| formula | symmetry | case | lab value | method | remark | result |
|---|---|---|---|---|---|---|
| Sn₂S₃Se | No. 156 | neutral V_S (site 2 of 6), 36-atom cell, from the pure elements | - | LDA | doubtful: it includes the strain energy of another functional's geometry | formation energy 1.54 eV |
| Sb₂Se₃ | No. 62 | sheet, 4 layers | - | PET-OMat-S+D3(BJ) (machine-learned potential) | - | cleavage energy 0.53 J/m2 |
| NbW₂ReS₈ | No. 25 | neutral V_S (site 4 of 4), 24-atom cell | - | rev-vdW-DF2 | - | calculated widest gap near the Fermi level 0.472 eV; calculated gap between filled and empty levels 0.472 eV |
| fluorite SrF₂ | - | neutral V_Sr, 24-atom cell, F-rich | - | PBEsol | doubtful: it includes the strain energy of another functional's geometry | formation energy 2.33 eV |
| PtFeCo₃Ni₃ | No. 99 | Cu_Co (next to 4 Co, 4 Fe and 4 Ni), under -1.5% of biaxial strain in the (001) plane, 16.7% Cu | - | PBE | - | density of states within about 0.4 eV of the Fermi level 1.087 states/eV per atom; spin polarisation near the Fermi level -53.09 %; net spin moment of the cell 18.12 μB; largest spin moment on one atom 2.745 μB |
| CrB | Cmcm | neutral H interstitial, 24-atom cell | - | PBEsol | - | density of states within about 0.4 eV of the Fermi level 0.655 states/eV per atom |
| KO4Br | I41/a | Na substituting for K, 1 in 4 | - | PET-OMat-S (machine-learned potential) | - | substitution energy 0.68 eV |
| HfZr₂Ti₂N₅ | No. 12 | neutral Hf_Zr, 30-atom cell | - | r2SCAN | - | mean outward shift of the defect site's first shell of neighbours -0.031 Å; largest shift of a host atom 0.039 Å |
| GeO₂ | No. 194 | - | GeO2 (P42/mnm): volume = 9.21 Å³/atom (diffraction) | rigid-ion Morse (force field) | - | volume 20.8 Å³/atom |
| InGaAl₂N₄ | No. 82 | (100) surface, 6.9 Å film | - | PBE | - | calculated smallest direct gap 0.479 eV |
| SiC | No. 5 | neutral Si_C (site 1 of 3), 30-atom cell, C-rich | - | PET-MAD-S 1.6 (machine-learned potential) | - | formation energy 3.73 eV |
| SiO₂ | No. 141 | (100) surface, 7.1 Å film | bulk SiO2 (P42/mnm): optical gap = 8.75 eV (single crystal, 290 K, optical absorption threshold) | PBE | - | calculated smallest direct gap 4.461 eV |
| W4S7Te | P3m1 | neutral S vacancy (site 3 of 7), 36-atom cell | - | r²SCAN+D3(BJ) | - | mean outward shift of the defect site's first shell of neighbours -0.022 Å; largest shift of a host atom 0.037 Å |
| CsCl-type BeNi | - | (110) surface, 9.1 Å film | - | LDA | - | density of states within about 0.2 eV of the Fermi level 0.417 states/eV per atom |
| NiAs-type NiBi | - | (101̄0) surface, 7.1 Å film | bulk NiBi (B8_1, P63/mmc): band gap = 0 eV (a metal, no gap) | r2SCAN | - | calculated band gap 0.00 eV |
| In₂Ga₂SSe₃ | No. 156 | neutral Se_S, under +1% of biaxial strain in the (0001) plane (on the ordered crystal's own axes), 32-atom cell, from the pure elements | - | SevenNet-0+D3(BJ) (machine-learned potential) | - | formation energy 0.15 eV |